Simulation summary

LAK predicts that aluminum antimonide has a Voigt-Reuss-Hill Poisson ratio ν_VRH of 0.234, a Vickers hardness (empirical model) of 5.107 GPa, a polycrystalline longitudinal sound velocity of 4.928 km/s, a speed of sound (shear waves, polycrystal) of 2.903 km/s and a Debye temperature derived from elastic moduli of 305.6 K. In experiments on it, the Poisson's ratio is 0.268 (isotropic average of measured elastic constants), the Knoop hardness is 4 GPa, the longitudinal speed of sound is 4.91 km/s, the transverse speed of sound is 2.84 km/s and the Debye temperature is 292 K (zincblende, 300 K).
HSE06@PBE predicts that NaLiBa2Bi2 (P-62m) has a theoretical Eg^dir of 1.004 eV.